Simulation summary

Crystal	Symmetry	Theory	Remark	Computed band gap [eV]	expt.
Au5InGe	P4/mmm	HSE06	-	0.00	-
CaTbCuSe3	Cmcm	HSE06	4f levels left out	1.77	-
Cu2Ti3P6TeO24	R3	r2SCAN	-	0.68	-
LiTl2Rh3F12	R-3m	HSE06	-	3.46	-
YUCl6	R-3	HSE06	-	3.00	-
tellurium trioxide	Pna21	r2SCAN	-	1.66	TeO3 (VF3-type rhombohedral (phase I, beta-TeO3), R-3c): band gap = 3.25 eV (powder)
IrTeSe2	P1	HSE06	-	0.39	-
Na2MnCl5	Cmcm	HSE06	-	2.39	-
β-copper(II) pyrophosphate	-	r2SCAN	-	1.59	-
PrCm5N6	C2/m	HSE06	4f levels left out	0.00	-
niobium titanium phosphate	R3c	HSE06	-	4.55	-
Y2Ir3GaSi4	P-4m2	r2SCAN	-	0.00	-
La3IrGa3Ge2	P-62m	r2SCAN	-	0.00	-
MnZr4(PO4)6	R-3	HSE06	-	5.72	-
SrCuIn	C2/m	r2SCAN	-	0.00	-
Ag2HgIrF8	P2/m	HSE06	-	1.78	-
BeGa2S4	I-42m	HSE06	-	3.43	-
CsEuHgTe3	Cmcm	HSE06	-	0.00	-
Zn3Mn9O16	P-4m2	HSE06	-	2.77	-
FeIBr	P-1	HSE06	-	3.10	-
hexagonal strontium aluminate	P63	HSE06	-	5.83	SrAl2O4 (P21): optical gap = 6.5 eV (onset of fundamental absorption in VUV spectra)
Ba5Sn2Te2	Cmce	HSE06	-	0.82	-
Hf3IrPd2Al3	P-62m	r2SCAN	-	0.00	-
Bi2MgS4	R-3m	HSE06	-	1.76	-